First-principles data

RbZn2BO3Cl2 [R32, no. 155] by r2SCAN meta-GGA (remark: without LO-TO splitting) => highest Γ-point phonon frequency 1262 cm^-1
Hf3O3N2 [Cm, no. 8] by r2SCAN meta-GGA (remark: without LO-TO splitting) => highest Γ-point phonon frequency 822 cm^-1
SnCd2GeP4 [I-4, no. 82] by r2SCAN meta-GGA (remark: without LO-TO splitting) => highest Γ-point phonon frequency 366 cm^-1
Ru2EuAs2 [I4/mmm, no. 139] by r2SCAN meta-GGA (remark: without LO-TO splitting) => highest Γ-point phonon frequency 278 cm^-1
Sb3O4F [P21/c, no. 14] by r2SCAN meta-GGA (remark: without LO-TO splitting) => highest Γ-point phonon frequency 745 cm^-1
KH3Cl4 [R-3c, no. 167] by r2SCAN meta-GGA (remark: without LO-TO splitting) => highest Γ-point phonon frequency 2317 cm^-1
AlCa3As3 [Pnma, no. 62] by r2SCAN meta-GGA (remark: without LO-TO splitting) => highest Γ-point phonon frequency 352 cm^-1
SmRbP4O12 [C2/c, no. 15] by r2SCAN meta-GGA (remark: without LO-TO splitting) => highest Γ-point phonon frequency 1353 cm^-1
strontium bromapatite (Sr5P3O12Br) by r2SCAN meta-GGA (remark: without LO-TO splitting) => highest Γ-point phonon frequency 1095 cm^-1
AcTiAsO2 [Cmcm] by r2SCAN meta-GGA (remark: without LO-TO splitting) => highest Γ-point phonon frequency 634 cm^-1
Sr2Cu3O5 [Cmmm] by r2SCAN meta-GGA (remark: without LO-TO splitting) => highest Γ-point phonon frequency 584 cm^-1
MnMgGe2O6 [C2/c, no. 15] by r2SCAN+U (remark: without LO-TO splitting) => highest Γ-point phonon frequency 846 cm^-1
Ba3MgIr2O9 [P63/mmc] by r2SCAN meta-GGA (remark: without LO-TO splitting) => highest Γ-point phonon frequency 745 cm^-1
C14 Mg2Y [P63/mmc, no. 194] by r2SCAN meta-GGA (remark: without LO-TO splitting) => highest Γ-point phonon frequency 324 cm^-1
K3ScP2O8 [P-3, no. 147] by r2SCAN meta-GGA (remark: without LO-TO splitting) => highest Γ-point phonon frequency 1157 cm^-1
Mg(BH4)2 [P42nm] by r2SCAN meta-GGA (remark: has imaginary modes; without LO-TO splitting) => highest Γ-point phonon frequency 2551 cm^-1
Sb8Te9 [R-3m] by r2SCAN+rVV10 (remark: without LO-TO splitting) => highest Γ-point phonon frequency 179 cm^-1
AlBi3O6 [Cmc21, no. 36] by r2SCAN meta-GGA (remark: has imaginary modes; without LO-TO splitting) => highest Γ-point phonon frequency 752 cm^-1
hafnium titanate (HfTiO4) [I-4m2, no. 119] by r2SCAN meta-GGA (remark: has imaginary modes; without LO-TO splitting) => highest Γ-point phonon frequency 684 cm^-1
MgGeF6 [Fm-3m] by r2SCAN meta-GGA (remark: has imaginary modes; without LO-TO splitting) => highest Γ-point phonon frequency 705 cm^-1
iridium dioxide (IrO2) [P42/mnm, no. 136] by r2SCAN meta-GGA (remark: without LO-TO splitting) => highest Γ-point phonon frequency 755 cm^-1; vs lab value: highest zone-centre phonon 752 cm⁻¹ (rutile, Raman scattering)
trigonal V6C5 by r2SCAN meta-GGA (remark: without LO-TO splitting) => highest Γ-point phonon frequency 826 cm^-1
WDyO4Br [P-1, no. 2] by r2SCAN meta-GGA (remark: without LO-TO splitting) => highest Γ-point phonon frequency 997 cm^-1
AuF4 [Fdd2] by r2SCAN meta-GGA (remark: without LO-TO splitting) => highest Γ-point phonon frequency 635 cm^-1